Calculated properties

CdGa2O4 (R3m), +3% shear strain between [1-100] and [0001] by HSE06@PBE => calculated electronic band gap 3.0 eV; vs measured: unstrained CdGa2O4 (Fd-3m): band gap 3.5 eV (powder, diffuse reflectance)
luzonite Ga0.75Al0.25As (P-43m), +2.4% biaxial strain in the (001) plane by GW (G0W0 from PBE) => calculated electronic band gap 1.2 eV; vs measured: Ga0.75Al0.25As (alloy, F-43m): band gap 1.81 eV (film, 300 K, direct, reflectivity)
ordered W0.5Mo0.5Se2 (P-6m2) by HSEsol => calculated electronic band gap 1.3 eV; vs measured: W0.5Mo0.5Se2 (monolayer, P63/mmc): optical gap 1.63 eV (monolayer, 12 K, photoluminescence)
CaF2 (Fm-3m) by HSE06@PBE => calculated electronic band gap 9.2 eV; vs measured: band gap 12.0 eV (approximate value)
CsLaNb2O7 (P4/mmm) by PBE => calculated electronic band gap 1.6 eV
Ge6SiO8 (P63mc) by HSE06 => calculated electronic band gap 3.6 eV
Ti2ZrCN2 (I4/mmm) by r²SCAN => calculated electronic band gap 0.0 eV
MnO2 (P4_2nm), at 8 GPa by r2SCAN+rVV10 => calculated electronic band gap 1.1 eV; vs measured: MnO2 (β, P42/mnm) at ambient pressure: band gap 0.26 eV
Ba2SrTi3O9 (Cmmm), -2% biaxial strain in the (001) plane by mBJ => calculated electronic band gap 2.7 eV
CuTaS3 (Pnma), -2.25% uniaxial strain along [001], other dimensions held by PBEsol => calculated electronic band gap 0.3 eV; vs measured: unstrained CuTaS3 (Pnma): band gap 1.24 eV (photoluminescence)
CdCl2 (R-3m), -1% uniaxial strain along [11-20] by LDA => calculated electronic band gap 3.3 eV; vs measured: unstrained CdCl2 (R-3m): band gap 6.4 eV (single crystal, near-normal-incidence reflectance)
Ga4Al3P7 (Cm), on the lattice of Ga4Al3As7 by PBEsol => calculated electronic band gap 1.1 eV